orthorhombic Y-Ga compound YGa (Cmcm, no. 63) by DFT (r2SCAN) → lattice constant a 4.338 Å, lattice constant b 10.84 Å, lattice constant c 4.066 Å, density 5.509 g/cm³, mean distance to the nearest neighbour 2.827 Å, shortest distance from Ga to its first shell of neighbours 2.601 Å [lab value: a = 4.302, b = 10.86, c = 4.073 Å (on the paper's own axes)]